At the DFT-PBEsol level, WP (P63/mmc) shows an average volume per atom of 17 Å^3/atom. In experiments on WP (Pnma), the volume is 14.39 Å³/atom (diffraction).
According to DFT (LDA), ordered Hf0.75Zr0.25O2 (No. 25) (uniaxial strain ε = -0.5% along [001]) has an a-axis length of 3.538 Å, a cell length b of 7.076 Å, a cell parameter along the c axis of 5.060 Å, a ρ of 9.893 g/cc, a mean nearest-neighbour (NN) spacing of 2.057 Å and a shortest Zr–X distance (X in the first shell) of 2.070 Å.
According to DFT-PBE, ZrSiO4 (No. 119) has a formation energy of -2.9 eV per atom. Measurements on ZrSiO4 (phase not stated) find a formation enthalpy of -2034.7 kJ/mol (298 K).
According to PET-MAD-S 1.6 (machine-learned potential), TaWTiC3 (No. 156) (under biaxial strain of -1.5% in the (0001) plane) has a ΔE vs. the undeformed cell of 6.280 meV atom⁻¹ and an average of the two in-plane principal stresses (tension taken as positive) of -6.490 GPa.
At the revTPSS level, Bi2YO4Cl (No. 123) (uniaxial strain ε = +2.25% along [001]) shows an effective mass of electrons of 0.26 m0.
At the DFT-PBEsol level, Al2Ni (No. 71) (remark: without LO-TO splitting) shows an ω_max(Γ) of 461 cm^-1.
According to rev-vdW-DF2, In2Pt8As (No. 123) (remark: doubtful: it includes the strain energy of another functional's geometry) has a formation energy of -0.3 eV per atom.
According to PET-OMAD-S (machine-learned potential), MoSnLi2O6 (No. 146) has a single-crystal elastic constant C44 of 93.53 GPa, a polycrystalline Poisson's ratio ν (Hill average) of 0.228, a vL (polycrystal) of 6.702 km s⁻¹, a polycrystalline transverse sound velocity of 3.977 km s⁻¹ and an elastic-constant Debye temperature TD of 601.1 K.
According to rSCAN, LiSbO2 (No. 99) (uniaxially strained by +1.6% along [110], zero transverse strain) has a calculated min. direct gap of 1.995 eV.
According to DFT-PBE, ordered Ba0.5Ca0.5TiO3 (No. 38) (under biaxial strain of -0.5% in the (001) plane) has an effective mass of electrons of 0.78 m0.
According to DFT-PBEsol, CdLaLiSb2 (No. 47) (under 5 GPa pressure) has a near-Fermi-level density of states (DOS, window half-width ≈ 0.2 eV) of 0.368 states/eV per atom.
At the mBJ level, HfGeSi2O8 (Pmmm) shows an effective mass of electrons of 0.63 m0.